DFT results

r2SCAN meta-GGA run on NbSc2LaBa2O9 [P321, No. 150], no spin finished: ΔH_f = -3.52 eV/atom
HSE06 hybrid DFT run on NaLaTi2O6 [R32] finished: ΔH_f = -3.16 eV/atom
DFT (PBE) run on stannite-type CFTSe finished: ΔH_f = -0.25 eV/atom; vs measured: formation enthalpy -254 kJ/mol (298.15 K, calorimetry of direct synthesis from the elements)
r²SCAN+rVV10 run on Ba3P14 [P1] finished: ΔH_f = -0.54 eV/atom
r2SCAN meta-GGA run on CuK4O4 [I-42m, No. 121] finished: ΔH_f = -1.05 eV/atom
r2SCAN meta-GGA run on lanthanum vanadate [I4_1/a, No. 88], no spin finished: ΔH_f = -3.27 eV/atom
r2SCAN meta-GGA run on Ti3Al2Na2O9 [P-3m1, No. 164] finished: ΔH_f = -2.98 eV/atom
DFT (PBE) run on BaOs2As2 [I4/mmm] finished: ΔH_f = -0.36 eV/atom
DFT (PBE) run on SrSi6N8 [Imm2, No. 44] finished: ΔH_f = -1.08 eV/atom
r²SCAN+U run on NiRbF4 [P4/mmm, No. 123] finished: ΔH_f = -2.32 eV/atom
HSE06 hybrid DFT run on DyLiO2 [P2_1/c, No. 14] finished: ΔH_f = -3.03 eV/atom
r2SCAN meta-GGA run on PdAg2Cl6 [Pnnm, No. 58] finished: ΔH_f = -0.63 eV/atom